Formula & Space group & Theory & Remark & Result & experiment \\
\hline
rhombohedral Nb3AlO6 & R-3, no. 148 & r2SCAN & - & formation energy from the elements -2.7 eV per atom & - \\
triclinic SCl5PO & P-1, no. 2 & r2SCAN+D4 & - & volume 26 Å³ per atom & - \\
Fe4B6O13 & P63mc & r2SCAN+U & the magnetic order is undecided & total magnetic moment per atom 0.3 μB/atom & - \\
monoclinic CdAg2Lu2S5 & C2/m, no. 12 & r2SCAN & - & bulk modulus 72 GPa & - \\
RbGeF3 & R3c & PBEsol & - & formation energy from the elements -2.4 eV per atom & - \\
orthorhombic FeLi4N2 & Immm, no. 71 & r2SCAN & - & volume 12 Å³ per atom & - \\
vacancy-ordered double perovskite Cs2TeCl6 & - & G0W0 with spin-orbit coupling & - & calculated band gap E_g 4.3 eV & optical gap 3.15 eV (powder, 300 K, UV-vis absorption) \\
zinc-blende InSb & F-43m, no. 216 & PBE & - & density 5.38 g/cc; energy relative to competing phases -126 meV atom⁻¹; cohesive energy 2.63 eV per atom; DOS(E_F) 0.00 per eV per atom & density 5.775 g/cm³ (cubic, 300 K), cohesive energy 2.79 eV per atom (atomisation enthalpy) \\
tetragonal Ir2LuGe2 & P4/nmm, no. 129 & PBE & - & volume 18 Å³ per atom & - \\
monoclinic Cs3Cu2Cl7O4 & Cm, no. 8 & r2SCAN & - & volume 26 Å³ per atom & - \\
tetragonal EuLaAs & I4/mmm, no. 139 & r2SCAN & - & largest local moment 6.89 μ_B; J_s 1.01 T; absolute value of the spin polarization at E_F 24 %; lowest energy among non-FM spin configurations, referenced to FM 4.9 meV per magnetic atom & - \\
trigonal Ga3Ni2 & P-3m1, no. 164 & PBE & - & calculated band gap E_g 0.0 eV & - \\